{"formula": "RbCa2Ta3O10", "sg": "P4/mmm", "xc": "r²SCAN+rVV10", "formation energy from the elements [eV per atom]": -3.18}
{"formula": "tetragonal ScMgGe", "sg": "I4/mmm", "xc": "r2SCAN", "modulus of elasticity in shear [GPa]": 57, "Young's modulus (Y) [GPa]": 138}
{"formula": "MgNi2H3", "sg": "Cmce", "xc": "r2SCAN", "mean atomic volume [Å^3/atom]": 7.6}
{"formula": "tetragonal Rb2KNiF6", "sg": "I4/mmm", "xc": "r²SCAN+U", "remark": "the magnetic order is undecided", "maximum local moment m_max [μB]": 0.89, "net magnetization [T]": 0.07, "magnetic energy difference ΔE = E_other − E_FM (lowest-energy other order) [meV per magnetic atom]": 0.0}
{"formula": "hexagonal niobium dioxide", "sg": "P63/mmc", "xc": "r2SCAN", "mean atomic volume [Å^3/atom]": 12.7, "expt.": "NbO2 (I41/a): volume = 11.72 Å³/atom (diffraction)"}
{"formula": "orthorhombic Ce2W9O27", "sg": "Cmmm", "xc": "r2SCAN", "mean atomic volume [Å^3/atom]": 13.5}
{"formula": "monoclinic Cu2IO6", "sg": "P2/m", "xc": "r²SCAN+rVV10", "formation energy from the elements [eV per atom]": -0.46}
{"formula": "rhombohedral UB", "sg": "R-3m", "xc": "r2SCAN", "mean atomic volume [Å^3/atom]": 14.9}
{"formula": "triclinic K5Ti3O8", "sg": "P-1", "xc": "r²SCAN+rVV10", "mean atomic volume [Å^3/atom]": 21.0}
{"formula": "triclinic BiHf2NbO8", "sg": "P1", "xc": "r2SCAN", "calculated VBM–CBM gap [eV]": 3.09}
{"formula": "orthorhombic WRe2B", "sg": "Pnma", "xc": "r2SCAN", "formation energy from the elements [eV per atom]": -0.24}
{"formula": "BaAs2O6", "sg": "P-31m", "xc": "r²SCAN+rVV10", "modulus of elasticity in shear [GPa]": 60, "Young's modulus (Y) [GPa]": 155}
{"formula": "tetragonal potassium barium phosphate", "sg": "I-4", "xc": "PBE", "density ρ [g/cm³]": 3.44, "signed distance to the hull of all other phases (positive above) [meV atom⁻¹]": 194, "cohesion energy [eV per atom]": 5.13, "expt.": "KBaPO4 (Pnma): density = 4.14 g/cm³ (Eu-doped)"}
{"formula": "orthorhombic CsCdAuS2", "sg": "Cmme", "xc": "HSEsol", "calculated smallest direct gap [eV]": 3.30, "calculated energy gap including spin-orbit interaction [eV]": 2.87, "density ρ [g/cm³]": 6.06, "signed distance to the hull of all other phases (positive above) [meV atom⁻¹]": -10, "expt.": "CsCdAuS2 (phase not stated): band gap = 3.0 eV"}
{"formula": "rhombohedral KIrSe2", "sg": "R-3m", "xc": "r²SCAN+rVV10", "formation energy from the elements [eV per atom]": -0.76}
{"formula": "Cs2La(N3)Te2", "sg": "P-3m1", "xc": "r2SCAN", "density ρ [g/cm³]": 4.06, "signed distance to the hull of all other phases (positive above) [meV atom⁻¹]": 79, "cohesion energy [eV per atom]": 3.99}